First-principles data

crystal	symmetry	case	functional	remark	result	measured
fluorite-type CoSi2	Fm-3m	-3% uniaxial strain along [001], other dimensions held	GGA-PBEsol	-	phonon-limited in-plane resistivity ρ_ab at room temperature 8.199 uOhm cm; phonon-limited resistivity along the c axis at room temperature 8.739 uOhm cm; electron-phonon mass enhancement parameter λ 0.364; mean free path of electrons at room temperature 11.54 nm	unstrained CoSi2 (Fm-3m): resistivity = 15 μΩ cm (single crystal, 298 K, high residual resistivity from defects), resistivity = 24 μΩ cm
Hg1 Na2 O2	#139	-4.5% equibiaxial strain in (001), other strain components zero	HSE06@PBE	-	calculated min. direct gap 2.997 eV	-
Na1 Zn3	#221	-	PET-OMAD-S (machine-learned potential)	without LO-TO splitting	highest Γ-point phonon frequency 235 1/cm	-
Cd1 Te1	-	under uniaxial strain of +1.6% in the [110] direction	Stillinger-Weber (force field)	-	volume per atom 34.7 A^3/atom	unstrained Cd1 Te1 (F-43m): volume = 34.01 Å³/atom (diffraction)